{"formula": "CH7N7O4", "sg": "Pc, No. 7", "case": "at 4 GPa", "xc": "rVV10", "V/N [A^3/atom]": 7.9, "experiment": "CH7N7O4 (Pc) at ambient pressure: volume 9.59 Å³/atom (293 K, diffraction)"}
{"formula": "Co6CuTi5", "sg": "Immm, No. 71", "case": "+3% uniaxial strain along [001]", "xc": "HSE", "V/N [A^3/atom]": 12.5}
{"formula": "RuSeTeTi6", "sg": "P-62m, No. 189", "xc": "r²SCAN", "V/N [A^3/atom]": 16.9}
{"formula": "IrSnTe4", "sg": "P2/m, No. 10", "xc": "rVV10", "V/N [A^3/atom]": 28.9}
{"formula": "Cd2SSe", "sg": "Pmmn", "xc": "r²SCAN", "V/N [A^3/atom]": 21.7}
{"formula": "AgAuLa2O4", "sg": "P-1, No. 2", "case": "+1% uniaxial strain along [010]", "xc": "HSE", "V/N [A^3/atom]": 18.4}
{"formula": "TiIr4Ge3", "sg": "I4/mmm", "xc": "GGA-PBEsol", "V/N [A^3/atom]": 14.5}
{"formula": "C2GeMn6Si", "sg": "I-42m, No. 121", "case": "+1% biaxial strain in the (001) plane", "xc": "HSE", "remark": "doubtful: it relaxed to a cell whose proportions differ from the given one's by over 8%", "V/N [A^3/atom]": 14.3}
{"formula": "Al2As3In2P", "sg": "Cmm2, No. 35", "case": "-3% biaxial strain in the (001) plane", "xc": "HSE", "V/N [A^3/atom]": 24.0}
{"formula": "scheelite-type INaO4", "case": "-0.5% biaxial strain in the (001) plane", "xc": "GGA-PBEsol", "V/N [A^3/atom]": 13.8, "experiment": "unstrained INaO4 (I41/a): volume 14.18 Å³/atom (diffraction)"}
{"formula": "BLuPRu2", "sg": "Cmcm, No. 63", "xc": "GGA-PBEsol", "V/N [A^3/atom]": 14.3}
{"formula": "rock-salt gallium phosphide", "sg": "Fm-3m, No. 225", "xc": "r2SCAN+SOC", "V/N [A^3/atom]": 16.8, "experiment": "GaP (F-43m): volume 20.24 Å³/atom (diffraction)"}
{"formula": "Se2SrTe", "sg": "P4mm, No. 99", "xc": "PET-OMat-S (machine-learned potential)", "V/N [A^3/atom]": 30.0}
{"formula": "CGe2Si5", "sg": "P3m1, No. 156", "xc": "GFN1-xTB (tight binding)", "V/N [A^3/atom]": 19.8}
{"formula": "HfReSe3Te", "sg": "Pm, No. 6", "xc": "r2SCAN+rVV10", "V/N [A^3/atom]": 23.3}
{"formula": "TaV5", "sg": "P-62m, No. 189", "xc": "GGA-PBEsol", "V/N [A^3/atom]": 14.2}
{"formula": "AgAuS", "sg": "Ima2, No. 46", "xc": "SCAN+rVV10", "remark": "doubtful: the cell isn't fully relaxed", "V/N [A^3/atom]": 22.3}
{"formula": "Hf2Re3Fe", "sg": "R-3m", "xc": "GGA-PBEsol", "V/N [A^3/atom]": 16.1}
{"formula": "Cu2SSe3SiZn", "sg": "P1, No. 1", "xc": "PET-MAD-S 1.6 (machine-learned potential)", "V/N [A^3/atom]": 20.3}
{"formula": "Al5CoNiRu3", "sg": "P4mm, No. 99", "case": "at 8 GPa", "xc": "r2SCAN+rVV10", "V/N [A^3/atom]": 12.1}
{"formula": "MnO6Sr2W", "sg": "P21/c, No. 14", "case": "+0.8% biaxial strain in the (100) plane", "xc": "GGA-PBEsol", "remark": "not the ground state", "V/N [A^3/atom]": 12.7, "experiment": "unstrained MnO6Sr2W (P21/c): volume 12.92 Å³/atom (diffraction)"}
{"formula": "NNbZr", "sg": "P4/nmm, No. 129", "xc": "GGA-PBEsol", "V/N [A^3/atom]": 14.1}
{"formula": "arsenic(III) sulfide", "sg": "Pnma, No. 62", "xc": "CHGNet 0.3.0+D3(BJ) (machine-learned potential)", "V/N [A^3/atom]": 20.7, "experiment": "As2S3 (P21/c): volume 23.38 Å³/atom (diffraction)"}
{"formula": "VPt", "sg": "Pm-3m", "xc": "GAM", "V/N [A^3/atom]": 15.6, "experiment": "VPt (P4/mmm): volume 14.08 Å³/atom (diffraction)"}